DFT results

- Hf4S2Se3Te3 (space group P3m1): r2SCAN+D3(BJ) D_calc 7.362 g/cc, mean NN distance 2.691 Å, unit-cell parameter a 3.781 Å, unit cell dimension c 25.47 Å, mean distance between the hafnium site and the 6 closest atoms 2.711 Å
- Cr2OSe (space group P-4m2), collinear AFM, moments changing sign from one (110) plane to the next: LDA D_calc 5.661 g/cc, mean NN distance 2.033 Å
- CuRb2AsCl6 (space group P-3m1): PBEsol D_calc 3.416 g/cc, mean NN distance 2.700 Å, unit-cell parameter a 7.037 Å, unit cell dimension c 5.918 Å, mean distance between the arsenic site and the 6 closest atoms 2.493 Å
- NiAl2 (space group P-3m1): PBEsol D_calc 4.614 g/cc, mean NN distance 2.453 Å, unit-cell parameter a 2.781 Å, unit cell dimension c 6.053 Å, mean distance between the aluminum site and the 12 closest atoms 2.714 Å
- chalcopyrite copper aluminum ditelluride: PBE D_calc 5.120 g/cc, mean NN distance 2.616 Å, unit-cell parameter a 6.089 Å, unit cell dimension c 12.10 Å, mean distance between the tellurium site and the 4 closest atoms 2.631 Å; vs observed: density 5.5 g/cm³ (chalcopyrite), a = 5.967, c = 11.8 Å
- Ta3HfSi3Ge (space group Pm): PBE D_calc 11.28 g/cc, mean NN distance 2.552 Å, unit-cell parameter a 5.082 Å, lattice parameter b 3.839 Å, unit cell dimension c 6.626 Å, cell angle beta (conventional cell) 90.53 °
- Cd7S2Se5 (space group Immm), Immm ordered phase, 29% dissimilar pairs: PBE D_calc 6.467 g/cc, mean NN distance 2.803 Å, unit-cell parameter a 4.000 Å, lattice parameter b 5.686 Å, unit cell dimension c 28.13 Å
- ErBi2O4Cl (space group P4/mmm): PBEsol D_calc 8.762 g/cc, mean NN distance 2.376 Å, unit-cell parameter a 3.829 Å, unit cell dimension c 8.851 Å, mean distance between the erbium site and the 8 closest atoms 2.352 Å; vs observed: a = 3.841, c = 8.877 Å (diffraction)